With LDA, we obtain for OsHBr$_{2}$Cl$_{4}$ (C2/m) a maximum spin magnetic moment on a single atom of 0.000 μB.
With r2SCAN+rVV10, we obtain for La$_{3}$MnGaS$_{7}$ (P6$_{3}$) (remark: not the ground state) a maximum spin magnetic moment on a single atom of 4.399 μB.
Calculations on Te$_{6}$Se$_{17}$IO$_{6}$ (P1) with r2SCAN yield a maximum spin magnetic moment on a single atom of 0.269 μB.
With HSE06, we obtain for the (11$\bar{2}$0) RbGdO$_{2}$ surface (R$\bar{3}$m) (5.3 Å film) a maximum spin magnetic moment on a single atom of 6.933 μB.
With HISS, we obtain for La$_{3}$Cu$_{2}$BiO$_{8}$ (P4mm) a maximum spin magnetic moment on a single atom of 0.021 μB.
With HSE06, we obtain for the (001) AgCuF$_{3}$ surface (Pnma) (11.0 Å film) a maximum spin magnetic moment on a single atom of 0.850 μB.
With RS-DDH, we obtain for Sr substituting for La (6-fold site) in La3NbO7 (Pnma) (1 in 12) a maximum spin magnetic moment on a single atom of 0.148 μB.
Calculations on the (100) Mg$_{2}$MnSe$_{3}$ surface (Imm2) (8.4 Å film) with optPBE-vdW (remark: not the ground state) yield a maximum spin magnetic moment on a single atom of 4.295 μB.
Calculations on Cs$_{2}$RbFeF$_{6}$ (Fm$\bar{3}$m) with r2SCAN yield a maximum spin magnetic moment on a single atom of 4.174 μB.
Calculations on In$_{15}$PdSb$_{16}$ (I$\bar{4}$3m) with HSE06 (remark: doubtful) yield a maximum spin magnetic moment on a single atom of 0.480 μB.
With HSE06, we obtain for Ti$_{2}$CrMnO$_{8}$ (Cm) a maximum spin magnetic moment on a single atom of 2.643 μB and an energy of mixing ΔE$_{mix}$ (reference states: Cr$_{3}$MnO$_{8}$ and Ti$_{3}$MnO$_{8}$, both in space group Cm) of -3.281 meV/atom.
Calculations on a nanosheet of NpSe$_{3}$ (P2$_{1}$/m) (2 layers) with HSEsol yield a maximum spin magnetic moment on a single atom of 3.096 μB.
With PBEsol, we obtain for MnSb2O6 (P-31m) a maximum spin magnetic moment on a single atom of 4.354 μB. Experimentally, MnSb2O6 (trigonal chiral P321) has an ordered moment of 4.6 μB (for Mn, 2.6 K, neutron powder diffraction).
Calculations on a neutral Se vacancy (VSe) (site 1 of 4) in Mn$_{3}$Se$_{4}$Te$_{2}$ (P3m1) (36-atom cell) with HSE06 yield a maximum spin magnetic moment on a single atom of 4.100 μB.
Calculations on Au2CeGe2 (Fmmm) with PBEsol yield a maximum spin magnetic moment on a single atom of 0.682 μB. Experiment gives Au2CeGe2 (I4/mmm) an ordered moment of 1.88 μB (for Ce).
Calculations on KMnSbI$_{6}$ (P312) with r2SCAN yield a maximum spin magnetic moment on a single atom of 4.440 μB.
With LDA, we obtain for the (100) Rb$_{4}$IrO$_{4}$ surface (I4/m) (16.3 Å film) (remark: not the ground state) a maximum spin magnetic moment on a single atom of 1.535 μB.
With PBEsol, we obtain for the (001) lacunar spinel V$_{4}$GaSe$_{8}$ surface (F$\bar{4}$3m) (5.0 Å film) (remark: doubtful) a maximum spin magnetic moment on a single atom of 0.709 μB.
With r2SCAN, we obtain for the (11$\bar{2}$0) α-sodium cobalt oxide surface (4.3 Å film) (remark: doubtful: the run may have ended in a false, metastable or unconverged electronic or spin state) a maximum spin magnetic moment on a single atom of 3.045 μB.
With LDA, we obtain for a substitutional Rh impurity at the Sr site (RhSr) in distrontium stannate (P4$_{2}$/ncm) (1 in 8) (remark: doubtful: differences from other cells or methods may come from unequal k-meshes, smearings or other settings) a maximum spin magnetic moment on a single atom of 0.511 μB.
Calculations on LiMgFeO3 (C2) with r2SCAN yield a maximum spin magnetic moment on a single atom of 3.995 μB.
With r2SCAN, we obtain for the (100) Sr$_{2}$CuCrO$_{3}$S surface (P4/nmm) (7.7 Å film) a maximum spin magnetic moment on a single atom of 2.464 μB.
Calculations on VGeO$_{4}$ (I$\bar{4}$) with r2SCAN+D3(BJ) yield a maximum spin magnetic moment on a single atom of 0.798 μB.
Calculations on the (11$\bar{2}$0) Co$_{2}$BiO$_{6}$ surface (P$\bar{3}$1m) (9.7 Å film) with HISS yield a maximum spin magnetic moment on a single atom of 1.233 μB.